DFT results

Q: What does revPBE give for L12 Au3Li (remark: doubtful)?
A: The N(E) within ~0.4 eV of E_F is 0.248 states/eV per atom.

Q: What does PET-OMat-S (machine-learned potential) give for α-cristobalite-like CO2 in P41212?
A: The volume is 7.8 Å^3/atom.
Experiment gives CO2 (Pa-3) a volume of 14.82 Å³/atom (150 K, diffraction).

Task: estimate the GGA-PBEsol result for O substituting for N (ON) (next to 2 Hf and 4 Ti) in HfTi3N4 in No. 12 (25% O).
Answer: N(E) within ~0.4 eV of E_F 0.393 states/eV per atom

Task: estimate the GGA-PBE result for the (11-20) surface of RuNiGe4 in R-3m (8.1 Å film).
Answer: N(E) within ~0.2 eV of E_F 0.538 states/eV per atom

Task: estimate the GGA-PBE result for ferroelectric orthorhombic hafnium oxide(100) (5.3 Å film).
Answer: surface energy γ 1.14 J/m²

Task: estimate the DFT-LDA result for PtPdNi2Si2(11-20) in No. 156 (5.8 Å film).
Answer: ⟨d_NN⟩ 2.311 angstrom, geometric slab thickness excluding atomic radii 3.994 angstrom and shortest nearest-neighbor distance 2.212 angstrom

Q: What does RPBE give for magnesium sulfide(10-10) in No. 186 (10.4 Å film) (remark: doubtful: it includes the strain energy of another functional's geometry)?
A: The surface energy γ is 0.63 J/m².

Task: estimate the GGA-PBE result for an atomically thin sheet of bismuth telluride.
Answer: cell parameter a 4.419 angstrom and vertical distance between the top and bottom atoms 7.569 angstrom

Task: estimate the GGA-PBEsol result for LaFeGe3(100) in No. 107 (8.6 Å film).
Answer: magnetic moment 0.23 μ_B/atom

Q: What does rev-vdW-DF2 give for an atomically thin sheet of SnSb2S2Te2 in No. 160 (2 layers)?
A: The theoretical E_gap is 0.17 eV.

Q: What does r²SCAN+D3(BJ)-ATM give for As substituting for Te (AsTe) in a sheet of Y2Te2Se (1 in 14) (remark: doubtful: the moment doesn't fit the electron count, so bands are partly filled on this k-mesh)?
A: The total magnetic moment per cell is 0.556 μ_B and the maximum site-projected spin moment is 0.116 μ_B.

Q: What does r²SCAN give for a (110) film of MnCoPtNi (about 8 Å thick (on the ordered crystal's own axes), with Fe for the outermost Mn)?
A: The work function is 5.02 eV.

Q: What does GGA-PBEsol give for the (10-10) surface of hexagonal NiSe in P63/mmc (9.5 Å film)?
A: The N(E) within ~0.2 eV of E_F is 0.631 states/eV per atom.

Task: estimate the DFT-LDA result for D019 trititanium aluminide(0001) (9.2 Å film).
Answer: theoretical E_gap 0.00 eV
When bulk Ti3Al (P63/mmc) is measured, the band gap is 0 eV (metallic, no gap).

Q: What does GGA-PBE give for Cs2SnBr2I4(101) in No. 139 (13.6 Å film)?
A: The CBM depth below vacuum is 5.03 eV.

Q: What does MACE-MPA-0 (machine-learned potential) give for epsilon-FeSi-type nickel monosilicide?
A: The volume is 11.2 Å^3/atom.
Measurements on NiSi (Pnma) find a volume of 12.09 Å³/atom (diffraction).

Q: What does GGA-PBEsol give for the (010) surface of InGaPAs in Cm (10.2 Å film)?
A: The ionisation energy is 5.08 eV.

Task: estimate the HSE06@PBE result for Ba2PCl(11-20) in No. 166 (9.2 Å film).
Answer: CBM depth below vacuum 1.60 eV

Task: estimate the GGA-PBEsol result for Sc3RuC4(100) in No. 71 (4.9 Å film).
Answer: surface energy γ 2.40 J/m²

Q: What does revPBE give for Sc2AlInN4 in No. 65?
A: The ΔE_f is -0.91 eV/atom.

Task: estimate the HSE06@PBE result for the (11-20) surface of CdZnSeTe in R3m (4.3 Å film).
Answer: theoretical E_gap 2.87 eV

Task: estimate the SevenNet-l3i5 (machine-learned potential) result for Mg3CdO4 in No. 221.
Answer: volume 11.0 Å^3/atom

Task: estimate the r²SCAN result for the (010) surface of marcasite-type FeP2 in Pnnm (11.3 Å film) (remark: doubtful).
Answer: ionisation energy 5.46 eV

Q: What does DFT-LDA give for full-Heusler MnCo2Si(110) (3.9 Å film)?
A: The theoretical E_gap is 0.00 eV.
As measured, bulk MnCo2Si (full-Heusler, Fm-3m) has a band gap of 0 eV (metallic, no gap).